| crystal | space group | method | calculated VBM–CBM gap [eV] | measured |
|---|---|---|---|---|
| As1 Br1 W1 | P63mc | HSE06 | 1.08 | - |
| O2 Sn1 | P6222 | PBE+D3(BJ) | 1.92 | O2 Sn1 (phase not stated): band gap = 3.6 eV (macroscopic bulk) |
| Mg2 O6 Si1 Zr1 | Pmm2 | HSEsol | 3.90 | - |
| MgCr2O4 | I41/amd | HSE06 | 4.46 | MgCr2O4 (Fd-3m): band gap = 3.1 eV (nanostructure) |